DFT results

Task: estimate the r²SCAN+U result for monoclinic ThScMnO₅ in C2/m.
Answer: maximum local magnetic moment 3.31 Bohr magnetons, net magnetization 0.00 T and energy change from FM to the most stable non-FM ordering -51 meV per magnetic atom

Q: What does DFT (r2SCAN) give for rhombohedral Zn₂HfMg in R3m (remark: the magnetic order is undecided)?
A: The maximum local magnetic moment is 0.61 Bohr magnetons, the net magnetization is 0.10 T, the absolute spin polarisation at the Fermi level is 17 % and the energy change from FM to the most stable non-FM ordering is 0.0 meV per magnetic atom.

Task: estimate the DFT (r2SCAN) result for tetragonal Fe₅CuN₄ in P-4m2.
Answer: maximum local magnetic moment 3.13 Bohr magnetons, net magnetization 0.30 T, absolute spin polarisation at the Fermi level 20 % and energy change from FM to the most stable non-FM ordering -165 meV per magnetic atom

Task: estimate the r²SCAN+rVV10 result for RuSF2 in Pc (remark: the magnetic order is undecided).
Answer: maximum local magnetic moment 1.07 Bohr magnetons, net magnetization 0.10 T, absolute spin polarisation at the Fermi level 55 % and energy change from FM to the most stable non-FM ordering -1 meV per magnetic atom

Task: estimate the r²SCAN+U+rVV10 result for orthorhombic VCrF₇ in C222₁.
Answer: maximum local magnetic moment 2.39 Bohr magnetons, net magnetization 0.00 T and energy change from FM to the most stable non-FM ordering -12 meV per magnetic atom

Task: estimate the DFT (r2SCAN) result for orthorhombic Tm₂Sr₃Si₅ in Cmcm (remark: 4f moments left out; the magnetic order is undecided).
Answer: maximum local magnetic moment 0.08 Bohr magnetons, net magnetization 0.02 T and absolute spin polarisation at the Fermi level 8 %

Q: What does r²SCAN+U give for NaFe21O32 in C2?
A: The maximum local magnetic moment is 3.98 Bohr magnetons, the net magnetization is 0.49 T and the energy change from FM to the most stable non-FM ordering is -270 meV per magnetic atom.

Q: What does DFT (r2SCAN) give for trigonal Mn₂CaN₂ in P-3m1?
A: The maximum local magnetic moment is 3.45 Bohr magnetons, the net magnetization is 0.00 T and the energy change from FM to the most stable non-FM ordering is -461.6 meV per magnetic atom.

Task: estimate the DFT (r2SCAN) result for hexagonal Fe₂ThB₂ in P6₂22.
Answer: maximum local magnetic moment 0.93 Bohr magnetons, net magnetization 0.00 T, absolute spin polarisation at the Fermi level 0.00 % and energy change from FM to the most stable non-FM ordering -30 meV per magnetic atom

Q: What does DFT (r2SCAN) give for orthorhombic PbNi₂Gd₃ in Pmmn (remark: the magnetic order is undecided)?
A: The maximum local magnetic moment is 7.31 Bohr magnetons, the net magnetization is 0.00 T, the absolute spin polarisation at the Fermi level is 0.00 % and the energy change from FM to the most stable non-FM ordering is -4 meV per magnetic atom.

Q: What does DFT (r2SCAN) give for cubic AuFe₃ in Pm-3m?
A: The maximum local magnetic moment is 3.02 Bohr magnetons, the net magnetization is 1.89 T, the absolute spin polarisation at the Fermi level is 75 % and the energy change from FM to the most stable non-FM ordering is 150 meV per magnetic atom.

Task: estimate the r²SCAN+U result for cubic MoSc₃O₆ in Ia-3.
Answer: maximum local magnetic moment 1.77 Bohr magnetons, net magnetization 0.00 T and energy change from FM to the most stable non-FM ordering -6 meV per magnetic atom

Q: What does DFT (r2SCAN) give for rhombohedral Ru₃Fe₆HfY₂B₆ in R-3m?
A: The maximum local magnetic moment is 1.99 Bohr magnetons, the net magnetization is 0.64 T, the absolute spin polarisation at the Fermi level is 53 % and the energy change from FM to the most stable non-FM ordering is 20.2 meV per magnetic atom.

Q: What does DFT (r2SCAN) give for tetragonal NiCo₂Ti₅C₅ in P4/mmm?
A: The maximum local magnetic moment is 1.81 Bohr magnetons, the net magnetization is 0.00 T, the absolute spin polarisation at the Fermi level is 0.00 % and the energy change from FM to the most stable non-FM ordering is -4.3 meV per magnetic atom.

Task: estimate the r²SCAN+rVV10 result for CuPt3CrS5 in C2/m.
Answer: maximum local magnetic moment 2.80 Bohr magnetons, net magnetization 0.00 T and energy change from FM to the most stable non-FM ordering -9 meV per magnetic atom

In experiments on MgFe2O4 (Fd-3m), the ordered moment is 3.89 μB (spinel, for Fe, Fe3+ on tetrahedral A site, 14 mol% Mg on A sites, neutron diffraction) and the saturation magnetisation is 0.138 T (spinel, 298 K, depends on heat treatment).
Task: estimate the DFT (r2SCAN) result for spinel magnesium ferrite.
Answer: maximum local magnetic moment 3.92 Bohr magnetons, net magnetization 0.00 T and energy change from FM to the most stable non-FM ordering -26 meV per magnetic atom

Task: estimate the r²SCAN+U result for monoclinic VAl₂BeO₆ in P2₁/c (remark: the magnetic order is undecided).
Answer: maximum local magnetic moment 0.78 Bohr magnetons, net magnetization 0.00 T and energy change from FM to the most stable non-FM ordering 0.0 meV per magnetic atom

Experiment gives Co3O4 (Fd-3m) an ordered moment of 3.26 μB (spinel, powder, for Co, 4.2 K, neutron diffraction).
Task: estimate the r²SCAN+U result for Co3O4 in Fd-3m.
Answer: maximum local magnetic moment 2.45 Bohr magnetons, net magnetization 0.00 T and energy change from FM to the most stable non-FM ordering -17 meV per magnetic atom

Task: estimate the DFT (r2SCAN) result for TaFeRuSi in F-43m.
Answer: maximum local magnetic moment 1.77 Bohr magnetons, net magnetization 0.00 T, absolute spin polarisation at the Fermi level 0.00 % and energy change from FM to the most stable non-FM ordering -105 meV per magnetic atom

Q: What does r²SCAN+U give for triclinic MoIn₃O₆ in P1?
A: The maximum local magnetic moment is 1.74 Bohr magnetons, the net magnetization is 0.00 T and the energy change from FM to the most stable non-FM ordering is -26 meV per magnetic atom.

Task: estimate the DFT (r2SCAN) result for rhombohedral Ru₅Co₃Mg₁₂ in R3.
Answer: maximum local magnetic moment 1.81 Bohr magnetons, net magnetization 0.25 T, absolute spin polarisation at the Fermi level 17 % and energy change from FM to the most stable non-FM ordering 30 meV per magnetic atom

Task: estimate the DFT (PBEsol) result for orthorhombic Mo₂NiLiN₄ in Pbcm.
Answer: maximum local magnetic moment 0.55 Bohr magnetons, net magnetization 0.00 T, absolute spin polarisation at the Fermi level 0.00 % and energy change from FM to the most stable non-FM ordering -6 meV per magnetic atom

When Mn2O3 (Pbca) is measured, the ordered moment is 3.3 μB (for Mn, 2 K, neutron powder diffraction).
Q: What does r²SCAN+U give for Mn2O3 in C2/c?
A: The maximum local magnetic moment is 3.25 Bohr magnetons, the net magnetization is 0.00 T and the energy change from FM to the most stable non-FM ordering is -59.1 meV per magnetic atom.

Task: estimate the DFT (r2SCAN) result for MnCr2VTe6 in P-31m.
Answer: maximum local magnetic moment 4.04 Bohr magnetons, net magnetization 0.56 T, absolute spin polarisation at the Fermi level 85 % and energy change from FM to the most stable non-FM ordering 37 meV per magnetic atom

Q: What does DFT (r2SCAN) give for cubic AlCo₂Sc₃ in Fd-3m?
A: The maximum local magnetic moment is 1.23 Bohr magnetons, the net magnetization is 0.00 T, the absolute spin polarisation at the Fermi level is 0.00 % and the energy change from FM to the most stable non-FM ordering is -21 meV per magnetic atom.

Q: What does DFT (r2SCAN) give for hexagonal Ni₆Co in P-6m2?
A: The maximum local magnetic moment is 2.16 Bohr magnetons, the net magnetization is 0.93 T, the absolute spin polarisation at the Fermi level is 83 % and the energy change from FM to the most stable non-FM ordering is 20 meV per magnetic atom.

Task: estimate the DFT (r2SCAN) result for monoclinic Ru₂MgO₅ in C2/c.
Answer: maximum local magnetic moment 0.76 Bohr magnetons, net magnetization 0.00 T, absolute spin polarisation at the Fermi level 0.00 % and energy change from FM to the most stable non-FM ordering -8 meV per magnetic atom

Task: estimate the DFT (r2SCAN) result for hexagonal Ga₄CrTi₇ in P6₃/mmc.
Answer: maximum local magnetic moment 3.12 Bohr magnetons, net magnetization 0.09 T, absolute spin polarisation at the Fermi level 24 % and energy change from FM to the most stable non-FM ordering -93 meV per magnetic atom

Task: estimate the DFT (r2SCAN) result for rhombohedral Cu₂Eu₃Se₄ in R-3m (remark: the magnetic order is undecided).
Answer: maximum local magnetic moment 6.85 Bohr magnetons, net magnetization 1.13 T, absolute spin polarisation at the Fermi level 100 % and energy change from FM to the most stable non-FM ordering 0.0 meV per magnetic atom

Task: estimate the r²SCAN+U result for NH4CuF3 in Fdd2.
Answer: maximum local magnetic moment 0.80 Bohr magnetons, net magnetization 0.00 T and energy change from FM to the most stable non-FM ordering -41 meV per magnetic atom

Task: estimate the r²SCAN+rVV10 result for Cu2P2O7 in P-1.
Answer: maximum local magnetic moment 0.71 Bohr magnetons, net magnetization 0.00 T and energy change from FM to the most stable non-FM ordering -15 meV per magnetic atom

Task: estimate the DFT (r2SCAN) result for orthorhombic Sn₂LiK₄N₃ in P2₁2₁2₁.
Answer: maximum local magnetic moment 0.32 Bohr magnetons and net magnetization 0.00 T